Computed values

DFT-PBEsol gives PdRuCo8 (P2/m) (-1% biaxial strain in the (010) plane) a volume per atom of 11.1 Å³/atom.

DFT-PBEsol predicts that Sc2AlN3 (Immm) (+4.5% shear strain between [001] and [100]) has a mean NN distance of 2.073 Å, a shortest center-to-vertex distance in the Sc coordination polyhedron of 2.119 Å and a d$_{max}$ from Sc to its first coordination shell of 2.272 Å.

rev-vdW-DF2 predicts that MgSn$_2$GeO$_4$ (Cm) has a length of lattice vector a of 4.824 Å, a lattice parameter b of 4.491 Å, a cell length c of 11.44 Å, a mass density of 5.416 g/cm^3, a mean NN distance of 2.027 Å and a lattice angle β of the conventional cell of 99.90 degrees.

PBE+D3 predicts that cubic rubidium hexabromostannate has a formation energy of -1.52 eV per atom.

DFT-r2SCAN gives anatase-type zirconium dioxide (+1.5% axial strain in the [001] direction) a calculated E$_{gap}$ of 4.56 eV. When unstrained ZrO2 (phase not stated) is measured, the band gap is 5.68 eV.

MACE-MPA-0 (machine-learned potential) gives ordered W$_{0.5}$Mo$_{0.5}$O$_3$ (Cmm2) a volume per atom of 14.6 Å³/atom.

DFT-PBEsol gives gallium(III) nitride (GaN) ((0001) biaxial strain, ε = +3.6%) a volume per atom of 12.1 Å³/atom. In experiments on unstrained GaN (P63mc), the volume is 11.52 Å³/atom (diffraction).

DFT-PBE gives WMoGe$_2$Si$_2$ (Amm2) a length of lattice vector a of 9.289 Å, a lattice parameter b of 4.644 Å, a cell length c of 8.077 Å, a mass density of 9.174 g/cm^3 and a mean NN distance of 2.637 Å.